First-principles data

As measured, Al (Fm-3m) has a shear modulus of 26 GPa (bulk), a Young's modulus of 70.3 GPa (isotropic), a C11 of 108.2 GPa (single crystal, 293 K, isothermal), a C12 of 62.2 GPa (single crystal, 293 K, isothermal), a C44 of 28.4 GPa (cubic, single crystal) and a Poisson's ratio of 0.34. fcc aluminium was studied in PET-OMat-S (machine-learned potential), where its polycrystalline shear modulus in the Voigt-Reuss-Hill approximation equals 26.90 GPa, its aggregate Young's modulus Y (VRH) equals 72.20 GPa, its c$_{11}$ equals 104.9 GPa, its c$_{12}$ equals 61.80 GPa, its c$_{44}$ equals 31.21 GPa and its Poisson's ratio (Hill) equals 0.342.